DFT results

| crystal | space group | case | method | remark | result | measured |
|---|---|---|---|---|---|---|
| zinc-blende GaN | F-43m | +1.5% uniaxial strain along [001] | GFN1-xTB (tight binding) | - | energy relative to the unstrained cell 0.913 meV/atom; uniaxial stress, positive in tension 1.508 GPa | - |
| orthorhombic Mg$_2$CdPb | Pmm2, orthorhombic | - | RPBE | - | volume 25.3 Å³/atom | - |
| tetragonal CaPbTe$_2$ | P4/mmm, tetragonal | - | PET-OMAD-S (machine-learned potential) | without LO-TO splitting | highest zone-center phonon 149 cm-1 | - |
| orthorhombic TaCrN$_2$ | Pmm2, orthorhombic | - | PBE | doubtful | spin polarisation near the Fermi level -13.90 %; largest spin moment on one atom 0.264 μB | - |
| rhombohedral Hf$_6$NbC$_4$N$_3$ | R3m, rhombohedral | - | r2SCAN | - | lattice constant a 3.246 Å; lattice constant c 55.26 Å; density 12.39 g/cm³; mean distance to the nearest neighbour 2.263 Å | - |
| LaLuAl2O6 | R32 | +3% biaxial strain in the (0001) plane | PBE | doubtful | energy relative to the unstrained cell 25.05 meV/atom | - |
| Hf2SiN4 | I-42d | +2.4% biaxial strain in the (001) plane | MACE-MPA-0+D3(BJ) (machine-learned potential) | - | energy relative to the unstrained cell 15.24 meV/atom; mean in-plane stress, positive in tension 8.305 GPa | - |
| BaFe2Al9 | P6/mmm | -1.5% biaxial strain in the (0001) plane | PET-MAD-S 1.6 (machine-learned potential) | - | energy relative to the unstrained cell 3.955 meV/atom; mean in-plane stress, positive in tension -2.380 GPa | - |
| Li5Fe2Ir2O10 | C2 | - | PBE+U | - | largest spin moment on one atom 4.240 μB | - |
| cubic Mn$_3$ZnC | Pm-3m, cubic | - | LAK | - | magnetic moment 1.83 μB/atom | saturation moment per atom = 0.942 μB (cubic perovskite, ferromagnetic cubic phase, extrapolated from 231 K) |
| 1T-TiSe2 | P-3m1 | -1% biaxial strain in the (0001) plane | vdW-DF-cx | without LO-TO splitting | highest zone-center phonon 304 cm-1 | - |
| ZrGa2-type TiAl$_2$ | - | under uniaxial strain of +2.4% in the [100] direction | r²SCAN+rVV10 | - | density of states within about 0.2 eV of the Fermi level 0.428 states/eV per atom | - |
| Al3InO6 | Pc | - | PBE0@PBE | - | theoretical smallest direct gap 6.060 eV | - |
| hexagonal CsMgCl3 | P63/mmc | +0.75% uniaxial strain along [0001] | HSE03 | - | theoretical band gap 6.18 eV | unstrained CsMgCl3 (P63/mmc): band gap = 8.5 eV |
| MnLi3 | P4/mmm | - | vdW-DF2 | - | magnetic moment 0.00 μB/atom | - |
| cubic Li$_2$CdPb | Fm-3m, cubic | in the Li$_2$CdSb lattice | r2SCAN | doubtful | mean Fermi velocity 10.73 10⁵ m/s | - |